Computed values

| compound | space group | system | observed | method | remark | result |
|---|---|---|---|---|---|---|
| Cd$_6$Se$_5$Te | R3, No. 146 | - | - | r2SCAN+D3(BJ) | - | reciprocal of the direction-averaged inverse hole effective mass 0.276 m0 |
| δ′-Ti$_2$N | - | ε$_{biax}$ = +1.5% in the (001) plane | unstrained Ti2N (I41/amd): volume = 12.58 Å³/atom (diffraction) | PET-OMat-S (machine-learned potential) | - | volume 13.1 Å3/atom |
| TiS$_2$ | P$\bar{3}$m1, No. 164 | - | - | r²SCAN | - | D(E) averaged from about 0.2 eV below to about 0.2 eV above E$_F$ 0.101 states/eV per atom |
| NaLiNb2O6 | R3 | +2.25% shear strain between [0001] and [11-20] | - | PET-OMat-S (machine-learned potential) | - | elastic strain energy 0.574 meV per atom; τ 0.655 GPa |
| AlZrN$_2$ | P$\bar{3}$m1, No. 164 | - | - | PBEsol | - | crystallographic density D$_x$ 5.856 g cm⁻³; mean nearest-neighbour distance 2.136 Å; lattice parameter a 2.992 Å; lattice constant c 5.349 Å; average distance from the Zr site to its 6 nearest neighbors 2.295 Å |
| ordered MgS$_{0.25}$Se$_{0.75}$ | P$\bar{6}$m2, No. 187 | - | - | LDA | - | volume 23.4 Å3/atom |
| FeRu | P4/mmm, No. 123 | - | - | PBEsol | doubtful | volume 11.7 Å3/atom |
| ThPd | Pnma, No. 62 | ε$_{biax}$ = +1.5% in the (001) plane | - | r²SCAN | - | D(E) averaged from about 0.2 eV below to about 0.2 eV above E$_F$ 0.803 states/eV per atom; elastic strain energy 2.143 meV per atom; average in-plane stress (tensile positive) 0.878 GPa |
| MgSiNi$_3$ | Pm$\bar{3}$m, No. 221 | - | - | SevenNet-l3i5 (machine-learned potential) | - | C$_{11}$ 223.5 GPa; C$_{12}$ 2.17 GPa; C$_{44}$ -3.06 GPa |
| chalcopyrite BeSiAs$_2$ | - | - | - | PBE | doubtful | electron effective mass m* 0.32 m0 |
| AgSnTeSe | R3m | - | - | PET-OMat-S (machine-learned potential) | - | volume 25.9 Å3/atom |
| Sb$_2$Te$_3$ | R$\bar{3}$m, No. 166 | ε$_{biax}$ = +1.5% in the (0001) plane | unstrained Sb2Te3 (R-3m): volume = 31.24 Å³/atom (diffraction) | PET-MAD-S 1.6+D3(BJ) (machine-learned potential) | - | volume 33.3 Å3/atom |
| InS | - | nanosheet | - | PBE+D3(BJ)+SOC | - | ionisation energy 6.41 eV |
| Cs$_2$CdSeSO$_6$ | R3m, No. 160 | pressurized to 3 GPa | - | r²SCAN | - | volume 17.2 Å3/atom |
| SrFeCO$_2$ | P4/mmm, No. 123 | - | - | CHGNet 0.3.0 (machine-learned potential) | - | volume 12.1 Å3/atom |
| ordered Mg$_{0.5}$Zn$_{0.5}$F$_2$ | I4$_1$/a, No. 88 | - | - | PBE | - | volume 11.6 Å3/atom |
| IrPtCuAl3 | Pmmm | - | - | PBEsol | - | crystallographic density D$_x$ 9.167 g cm⁻³; mean nearest-neighbour distance 2.465 Å; lattice parameter a 2.818 Å; lattice parameter b 4.175 Å; lattice constant c 8.187 Å; average distance from the Ir site to its 8 nearest neighbors 2.539 Å |
| Ge$_3$TiO$_8$ | C2/m, No. 12 | cell parameters taken from Ge$_3$SiO$_8$ | - | PBEsol | - | mean nearest-neighbour distance 1.855 Å; average distance from the Ti site to its 6 nearest neighbors 1.904 Å |
| Sc$_2$MnSiN$_4$ | P$\bar{6}$m2, No. 187 | - | - | PBEsol | - | volume 11.4 Å3/atom |
| Ho$_2$Ni$_{15}$Ge$_2$ | R$\bar{3}$m, No. 166 | - | - | PBE | - | lattice parameter a 8.309 Å; lattice constant c 12.20 Å |
| Ba2LaCu3O7 | Pmmm | +3% biaxial strain in the (001) plane | - | PBEsol | - | volume 14.1 Å3/atom |
| InGa4N5 | R3m | +1.5% biaxial strain in the (0001) plane | - | LDA | - | reciprocal of the direction-averaged inverse hole effective mass 0.425 m0; elastic strain energy 6.273 meV per atom; average in-plane stress (tensile positive) 5.706 GPa |
| Tm$_2$Ho$_2$HfNi$_{15}$ | P4/mmm, No. 123 | - | - | PBE | - | volume 13.7 Å3/atom |
| ordered InP$_{0.5}$Sb$_{0.5}$ | P3m1, No. 156 | - | - | PET-OMAD-S (machine-learned potential) | - | C$_{44}$ 16.78 GPa |
| Sr$_2$ZrTiO$_6$ | Amm2, No. 38 | pressurized to 2 GPa | - | SevenNet-l3i5+D3(BJ) (machine-learned potential) | - | volume 13.3 Å3/atom |
| YAlN$_2$ | P$\bar{3}$m1, No. 164 | - | - | PBEsol | - | lowest optical-branch frequency at the BZ center (negative for an imaginary mode) 93.47 cm-1 |
| BaCr2Bi2O | P4/mmm | - | - | PBE | - | E$_f$ -0.55 eV per atom |
| Mg$_4$MnO$_5$ | R$\bar{3}$m, No. 166 | under uniaxial strain of -0.8% in the [0001] direction | - | rigid-ion Morse (force field) | - | volume 9.8 Å3/atom |
| LiFePO$_4$ | Pnma, No. 62 | - | formation enthalpy = -2.393 eV/atom (triphylite, 298 K) | PBEsol | - | E$_f$ -2.00 eV per atom |
| SiO2 | P6222 | -1.5% biaxial strain in the (0001) plane | SiO2 (amorphous): electron mass = 0.5 m_e (film, tunnelling effective mass, thermally grown thin oxide, Fowler-Nordheim tunnelling) | PBEsol | - | electron effective mass m* 0.52 m0 |
| ordered Ge$_{0.5}$Si$_{0.5}$O$_2$ | P2$_1$, No. 4 | under uniaxial strain of -1.5% in the [100] direction | - | PBEsol | - | lattice parameter a 4.924 Å; lattice parameter b 5.039 Å; lattice constant c 7.039 Å; crystallographic density D$_x$ 3.132 g cm⁻³; mean nearest-neighbour distance 1.666 Å; smallest first-neighbour distance of oxygen 1.619 Å |
| SiSe2 | P6222 | - | - | PBE | - | calculated min. direct gap 0.785 eV |